Calculated properties

AM05 gives ordered Ga₀.₂₅In₀.₇₅N (P3m1) (using the GaY₃N₄ cell parameters) a theoretical bandgap energy of 0.00 eV. HSE06@PBE gives diamond (C) a theoretical bandgap energy of 5.28 eV. Experiment gives it a band gap of 5.47 eV (diamond). rSCAN gives fluorite-type CoSi2 (Fm-3m) (-1.5% biaxial strain in the (111) plane, other dimensions held) a theoretical bandgap energy of 0.00 eV. vdW-DF-cx predicts that the gold indium antimonide Au₃InSb (P2/m) (+1.5% [001] uniaxial strain) has a theoretical bandgap energy of 0.00 eV. HSE06 hybrid DFT predicts that H12CuSnN2O6 (P-1) (-1.5% biaxial strain in the (100) plane) has a theoretical bandgap energy of 4.00 eV. PBE+U gives SnO2 (P42/nmc) a theoretical bandgap energy of 0.66 eV. Experiment gives SnO2 (tetragonal) a band gap of 3.6 eV (bulk value). revPBE predicts that the zirconium molybdenum hydride ZrMoH (Amm2) has a theoretical bandgap energy of 0.00 eV. DFT (PBEsol) predicts that Sc₂GeSiO₇ (Cm) has a theoretical bandgap energy of 4.33 eV.